Calculated properties

As measured, unstrained ZnO (P63mc) has a transverse speed of sound of 2.945 km/s (300 K) and a Debye temperature of 414 K (calorimetric, T→0 limit from published cryogenic heat capacities). With DFT-PBEsol, we obtain for ZnO ((0001) biaxial strain, ε = -1%) a transverse speed of sound in a polycrystal of 2.583 km/s and an elastic Debye temperature of 382.8 K. With DFT-PBEsol, we obtain for La4Bi3Sb [Pm-3m] a transverse speed of sound in a polycrystal of 1.927 km/s and an elastic Debye temperature of 195.7 K. With DFT (LDA), we obtain for TiMg2SiO6 [R3, no. 146] a transverse speed of sound in a polycrystal of 5.208 km/s and an elastic Debye temperature of 822.9 K. With PET-OMAD-S (machine-learned potential), we obtain for BaSr3O4 [Pm-3m] a transverse speed of sound in a polycrystal of 3.058 km/s and an elastic Debye temperature of 386.1 K. Calculations on Cu4BrCl3 [P-43m, no. 215] with PET-OMAD-S (machine-learned potential) yield a transverse speed of sound in a polycrystal of 1.481 km/s and an elastic Debye temperature of 186.7 K. With DFT-PBEsol, we obtain for LiNa7Se4 [P-43m, no. 215] a transverse speed of sound in a polycrystal of 2.333 km/s and an elastic Debye temperature of 264.3 K. With PET-OMAD-S (machine-learned potential), we obtain for Sr5Ba3 [I4/mmm, no. 139] a transverse speed of sound in a polycrystal of 1.318 km/s and an elastic Debye temperature of 114.8 K. With PET-OMAD-S (machine-learned potential), we obtain for B2AsN [P-4m2, no. 115] a transverse speed of sound in a polycrystal of 5.288 km/s and an elastic Debye temperature of 822.4 K. In the lab, unstrained GaAs (F-43m) shows a transverse speed of sound of 3.35 km/s (single crystal, 300 K, piezoelectrically active shear mode). In the lab, unstrained GaAs (zincblende, F-43m) shows a Debye temperature of 355 K. Calculations on GaAs (uniaxial strain ∥ [110]: -1.5%) with DFT-PBEsol yield a transverse speed of sound in a polycrystal of 2.848 km/s and an elastic Debye temperature of 333.4 K. Calculations on GaBAs2 [P-4m2, no. 115] ((001) biaxial strain, ε = +1.2%) with DFT-PBEsol yield a transverse speed of sound in a polycrystal of 3.522 km/s and an elastic Debye temperature of 441.2 K. Calculations on CuAu-ordered GaInP2 [P-4m2, no. 115] with PET-OMAD-S (machine-learned potential) yield a transverse speed of sound in a polycrystal of 2.768 km/s and an elastic Debye temperature of 324.8 K. Calculations on BiMg6Sb3 [Cm, no. 8] with PET-OMAD-S (machine-learned potential) yield a transverse speed of sound in a polycrystal of 1.984 km/s and an elastic Debye temperature of 222.8 K. With PET-OMAD-S (machine-learned potential), we obtain for CaMg2C3N6 [C2/m] a transverse speed of sound in a polycrystal of 3.421 km/s and an elastic Debye temperature of 502.5 K. Calculations on Li4I3Br [Pm-3m, no. 221] with DFT (LDA) yield a transverse speed of sound in a polycrystal of 2.015 km/s and an elastic Debye temperature of 233.2 K. With DFT-PBEsol, we obtain for KCsH2 [P4/mmm, no. 123] a transverse speed of sound in a polycrystal of 1.788 km/s and an elastic Debye temperature of 195.8 K. As measured, unstrained GeO2 (rutile, P42/mnm) has a transverse speed of sound of 4.9 km/s (298 K). As measured, unstrained GeO2 (tetragonal, P42/mnm) has a Debye temperature of 870 K. With DFT-PBEsol, we obtain for argutite (GeO2) ((001) biaxial strain, ε = -0.5%) a transverse speed of sound in a polycrystal of 4.652 km/s and an elastic Debye temperature of 731.5 K. With DFT (LDA), we obtain for LaPdPb2 [P4/mmm] a transverse speed of sound in a polycrystal of 1.571 km/s and an elastic Debye temperature of 181.2 K. With DFT-PBEsol, we obtain for B19 IrMo a transverse speed of sound in a polycrystal of 3.433 km/s and an elastic Debye temperature of 465.6 K. Calculations on LiNa7S4 [P-43m, no. 215] with PET-OMAD-S (machine-learned potential) yield a transverse speed of sound in a polycrystal of 2.909 km/s and an elastic Debye temperature of 344.2 K. Calculations on layered LiRhO2 [R-3m] (-2% biaxial strain in the (0001) plane) with DFT-PBEsol yield a transverse speed of sound in a polycrystal of 2.852 km/s and an elastic Debye temperature of 455.7 K. Calculations on ZnMg3F8 [Immm, no. 71] with DFT-PBEsol yield a transverse speed of sound in a polycrystal of 3.591 km/s and an elastic Debye temperature of 535.8 K. With DFT-PBEsol, we obtain for K2O6BrCl [R3m, no. 160] a transverse speed of sound in a polycrystal of 2.033 km/s and an elastic Debye temperature of 263.1 K. Calculations on MgGeN2 [P3m1] (-1.5% biaxial strain in the (0001) plane) with DFT-PBEsol yield a transverse speed of sound in a polycrystal of 4.050 km/s and an elastic Debye temperature of 592.8 K. With DFT-PBE, we obtain for NbHf3C4 [Pm-3m, no. 221] a transverse speed of sound in a polycrystal of 4.140 km/s and an elastic Debye temperature of 590.5 K.